formula & space group & case & experimental value & theory & calculated smallest direct gap [eV] \\
\hline
Si2N2O & Cmc21 & -3% biaxial strain in the (010) plane & - & PBE0@PBE & 7.788 \\
Cs$_{2}$PNO$_{6}$ & Pm, No. 6 & biaxial ε$_{∥}$ = -2%, (100) plane & - & DFT (PBEsol) & 3.081 \\
GaAl$_{2}$B$_{2}$N$_{5}$ & R3m, No. 160 & in the unit cell of InAl$_{2}$B$_{2}$N$_{5}$ & - & DFT (PBEsol) & 2.901 \\
cubic InP & F$\bar{4}$3m, No. 216 & - & band gap 1.3 eV (300 K) & HSEsol & 1.288 \\
Hg$_{5}$Se$_{2}$Te$_{3}$ & R3m, No. 160 & biaxial ε$_{∥}$ = +3%, (001) plane & - & HSE06 hybrid DFT & 0.196 \\
In$_{2}$GaAl$_{3}$Sb$_{6}$ & Cm, No. 8 & - & - & DFT (PBE) & 0.165 \\
SrZrN$_{2}$ & R$\bar{3}$m, No. 166 & - & - & revTPSS & 0.736 \\
SnSb$_{2}$Te$_{4}$ & - & 2D form, isotropic in-plane strain of +2.4% & - & HSE06 hybrid DFT & 1.025 \\
H$_{2}$TeO$_{4}$ & P2$_{1}$2$_{1}$2$_{1}$, No. 19 & (001) biaxial strain, ε$_{∥}$ = -2.25%, ε$_{⊥}$ = 0 & - & PBEsol+D3(BJ) & 1.831 \\
W$_{4}$S$_{3}$Se$_{5}$ & P3m1, No. 156 & (0001) biaxial strain, ε$_{∥}$ = +2%, ε$_{⊥}$ = 0 & - & revTPSS & 0.742 \\
GeC$_{5}$ & P3m1, No. 156 & biaxial ε$_{∥}$ = +2.4%, (0001) plane & - & HSE06 hybrid DFT & 3.668 \\
PbPSe$_{3}$ & P2$_{1}$/c, No. 14 & in the unit cell of SnPSe$_{3}$ & - & vdW-DF2 & 1.687 \\
LiBiTi$_{2}$O$_{6}$ & R3, No. 146 & (0001) biaxial strain, ε$_{∥}$ = +3%, ε$_{⊥}$ = 0 & - & DFT (PBE) & 2.853 \\
beta-GaAlO$_{3}$ & - & - & GaAlO3 (alloy, R-3c): band gap 6.45 eV (film, XPS energy-loss onset) & DFT (PBE) & 3.042 \\
HfTi$_{3}$O$_{8}$ & C222, No. 21 & at a pressure of 8 GPa & - & GFN1-xTB (tight binding) & 1.576 \\
In$_{6}$Se$_{5}$S & - & 2D form, uniaxial ε = -2% along the shortest lattice translation & - & PBE+D3(BJ) & 1.752 \\